DFT results

Formula & Space group & Case & Method & Calculated minimum direct band gap [eV] & measured \\
\hline
ordered Mg0.5Zn0.5O(11-20) slab & R3m & d_slab = 6.5 Å & DFT-PBEsol & 2.132 & Mg0.5Zn0.5O (alloy, P63mc): band gap = 4.5 eV (film) \\